Calculated properties

## Mg2SiO4 (Pbam, orthorhombic)
DFT (LDA) results
calculated smallest direct gap: 4.577 eV
experimental value: Mg2SiO4 (forsterite, Pnma): optical gap = 7.5 eV (single crystal, onset of absorption, possibly excitonic, band gap may be higher, optical transmission)

## Al4TeSeS2 (P3m1)
r²SCAN+rVV10 results
calculated smallest direct gap: 1.615 eV

## ordered Ga0.25Al0.75N (P3m1, trigonal)
DFT (PBE) results
calculated smallest direct gap: 3.442 eV
experimental value: Ga0.25Al0.75N (alloy, wurtzite, P63mc): band gap = 5.25 eV (film, 300 K, deep-UV photoluminescence)

## BiSeBr (Pnma, orthorhombic), -1.6% uniaxial strain along [100]
HSE06@PBE results
calculated smallest direct gap: 2.335 eV
experimental value: BiSeBr (Pnma): smallest direct gap = 1.54 eV (film, room-temperature photoluminescence peak)

## GeSi3 (Imm2), +1.5% biaxial strain in the (010) plane, other dimensions held
DFT (LDA) results
calculated smallest direct gap: 0.481 eV

## Rb3Sb (P6_3/mmc, hexagonal), on the lattice of K3Sb
PBE+D3(BJ) results
calculated smallest direct gap: 0.452 eV
experimental value: unstrained Rb3Sb (β, Fm-3m): band gap = 1.0 eV

## Zn5MgO6 (P31m, trigonal), -2.25% biaxial strain in the (0001) plane, other dimensions held
DFT (PBE) results
calculated smallest direct gap: 1.177 eV

## SnCd3Sc2O8 (Cm, monoclinic)
hybrid DFT (HSE06) results
calculated smallest direct gap: 2.621 eV

## RuOS (Pmn2_1, orthorhombic), -0.8% biaxial strain in the (001) plane
HSE06@PBE results
calculated smallest direct gap: 2.835 eV

## ordered Ga0.125Al0.875N (P4/mmm, tetragonal)
HSE06@PBE results
calculated smallest direct gap: 4.605 eV

## Al4P2AsSb (Pmm2, orthorhombic)
DFT (r2SCAN) results
calculated smallest direct gap: 1.025 eV

## MoWS2Se2 (Pm, monoclinic), +4.5% uniaxial strain along [100], other dimensions held
PBE+D3(BJ) results
calculated smallest direct gap: 1.433 eV
experimental value: MoWS2Se2 (alloy, P63/mmc): optical gap = 1.74 eV (nanostructure, UV-Vis absorbance)